Calculated properties

According to PET-OMat-S (machine-learned potential), MgCd2Hg2S5 (R3m) (at 4 GPa) has a volume of 24.2 Å³/atom.

According to rMS-RPBEl, Y3Ta2N5O2 (I4/mmm) has a volume of 13.5 Å³/atom.

According to rVV10, triclinic C4H8N10O8 (P-1) has a volume of 9.7 Å³/atom. In the lab, it shows a volume of 9.79 Å³/atom (296 K, diffraction).

According to r2SCAN, trigonal CrIrGa intermetallic (P3m1) has a volume of 14.1 Å³/atom.

According to PET-OMat-S (machine-learned potential), tetragonal Mo5Ni4 intermetallic (I4/mmm) (uniaxial [110] strain of +1%) has a volume of 13.5 Å³/atom.

According to r2SCAN, rhombohedral barium lanthanum tin oxide (BaLa2SnO6) (R-3) has a volume of 16.9 Å³/atom.

According to HSE06+D3, orthorhombic fluorine (F) (Fmmm) (under 2 GPa pressure) has a volume of 13.2 Å³/atom.

According to HSE06, monoclinic zirconium iron silicide (Zr2FeSi2) (C2/m) (uniaxial [001] strain of -1.5%) has a volume of 15.7 Å³/atom.

At the rev-vdW-DF2 level, GeH4 (C2/c) (remark: doubtful: two programs disagree under rev-vdW-DF2) shows a volume of 13.6 Å³/atom.

At the GFN1-xTB (tight binding) level, cubic MgTi2O4 (uniaxial [111] strain of -2.4%) shows a volume of 9.1 Å³/atom.

According to r2SCAN, cubic NbCo2Ag intermetallic (Pm-3m) has a volume of 13.8 Å³/atom.

At the PBEsol level, orthorhombic NbNiMo4 intermetallic (Cmmm) shows a volume of 15.0 Å³/atom.